Computed values

Ga4TeSeS2 (space group P3m1) by r²SCAN+rVV10 => computed E_g 0.8 eV
NbSe2, sheet by DFT (LDA) => near-Fermi-level density of states (DOS, window half-width ≈ 0.2 eV) 0.865 states/eV per atom
In2Al2SbAs3 (space group R3m) by DFT-PBEsol => heat of formation -0.2 eV per atom
CuFeSe2 (space group P-42m) by PW91 (remark: not the ground state) => net magnetization 0.6 μ_B/atom
InFeO3 (space group R32), uniaxial strain ε = +3% along [0001] by DFT-PBE => net magnetization 0.0 μ_B/atom
Co2PtPd (space group Cmmm), +1% uniaxial strain along [001] by PET-OMat-S (machine-learned potential) => tension-positive uniaxial stress 2.556 GPa
HgZn2SSe2 (space group Imm2) by MACE-MPA-0 (machine-learned potential) (remark: without LO-TO splitting) => highest Γ-point phonon frequency 256 cm^-1
CaF2-type PtGa2 by DFT-PBEsol => average volume per atom 18 Å^3/atom [expt.: volume = 17.21 Å³/atom (diffraction)]
BiSb (space group R3m) by PBE+D3(BJ) => lowest ω_opt(Γ) (< 0 if imaginary) 87.88 cm^-1
TiTaSiGe (space group Pmmm), (001) in-plane biaxial strain of -4.5% by vdW-DF-cx => computed E_g 0.0 eV
Ba4Hf3ZrS12 (space group P-1) by DFT-r2SCAN => a 7.012 angstrom, unit cell dimension b 7.064 angstrom, unit cell dimension c 9.965 angstrom, theoretical density 5.250 g/cm³, mean nearest-neighbour (NN) spacing 2.650 angstrom, shortest Ba–X distance (X in the first shell) 3.165 angstrom
Ge5SnN8 (space group Pm), (100) in-plane biaxial strain of +1% by DFT-PBEsol => harmonic average of the effective mass of holes over crystal directions 1.595 m_0
V7SbO12 (space group C2/m) by PBE+U => average volume per atom 11 Å^3/atom
GaAlO3 (space group R3c) by DFT-PBE => lowest ω_opt(Γ) (< 0 if imaginary) 179.1 cm^-1
Sr2HfSnO6 (space group C2/m), at 12 GPa by DFT-PBEsol => lowest ω_opt(Γ) (< 0 if imaginary) 82.62 cm^-1, mean clamped-ion dielectric constant 4.219, directionally averaged long-wavelength refractive index 2.054
Ge5Si2C3 (space group Cm), at 4 GPa by DFT-r2SCAN => near-Fermi-level density of states (DOS, window half-width ≈ 0.2 eV) 0.221 states/eV per atom
CdZnSeTe (space group P3m1), uniaxial strain ε = +2.4% along [11-20] by DFT-PBEsol => a 4.254 angstrom, unit cell dimension c 7.098 angstrom, theoretical density 5.641 g/cm³, mean nearest-neighbour (NN) spacing 2.580 angstrom, shortest Zn–X distance (X in the first shell) 2.536 angstrom, distance from Zn to its farthest first-shell neighbor 2.628 angstrom
Ni6BSi2 (space group P-62m), (10-10) in-plane biaxial strain of -0.8% by PET-OMAD-S (machine-learned potential) => strain energy 1.195 meV/atom, average of the two in-plane principal stresses (tension taken as positive) -2.391 GPa
PtSi4 (space group P4/nbm), uniaxial strain ε = -1.5% along [100] by DFT-PBE => average volume per atom 15 Å^3/atom
Al3PAs2 (space group Imm2) by GFN1-xTB (tight binding) => bulk modulus B 68 GPa
ScMn5Sn2C2 (space group I4/mmm) by DFT-PBE => a 5.760 angstrom, unit cell dimension c 8.576 angstrom, theoretical density 6.783 g/cm³, mean nearest-neighbour (NN) spacing 2.228 angstrom, shortest Mn–X distance (X in the first shell) 2.039 angstrom, distance from Mn to its farthest first-shell neighbor 2.050 angstrom
BaCaTi2O6 (space group Fm-3m) by DFT-PBEsol (remark: doubtful) => harmonic average of the effective mass of holes over crystal directions 1.124 m_0
SnSi3 (space group Pmma), uniaxial strain ε = +1.5% along [010] by DFT-PBE => distance from Si to its farthest first-shell neighbor 2.585 angstrom, average lateral strain -0.398 %
CsCl-type SiRu (space group Pm-3m), (001) in-plane biaxial strain of +0.8% by DFT-PBEsol (remark: without LO-TO splitting) => highest Γ-point phonon frequency 229 cm^-1
Cs4RuPtF12 (space group P-3m1) by SevenNet-l3i5 (machine-learned potential) (remark: without LO-TO splitting) => highest Γ-point phonon frequency 536 cm^-1
BaPd2Bi2 (space group P4/mmm) by MACE-MPA-0 (machine-learned potential) (remark: doubtful: it relaxed to a cell whose proportions differ from the given one's by over 8%) => heat of formation -0.5 eV per atom
TaNbW2Se8 (space group P-6m2), -0.5% uniaxial strain along [11-20] by GFN1-xTB (tight binding) => computed E_g 0.0 eV
SnSrTi2O6 (space group Amm2) by MACE-MPA-0 (machine-learned potential) => heat of formation -2.9 eV per atom
Pt3Fe5 (space group P4mm), at 12 GPa by DFT (LDA) => net magnetization 1.4 μ_B/atom
La2CuTiO6 (space group P4/mmm), at 6 GPa by DFT-PBEsol => average volume per atom 11 Å^3/atom
CdSn2CuO4 (space group Imm2) by DFT-PBE (remark: doubtful) => near-Fermi-level density of states (DOS, window half-width ≈ 0.2 eV) 0.269 states/eV per atom, largest single-site spin moment (m_max) 0.397 Bohr magnetons
trigonal Te, (0001) in-plane biaxial strain of +1% by r²SCAN+D4 => strain energy 0.383 meV/atom, average of the two in-plane principal stresses (tension taken as positive) 0.210 GPa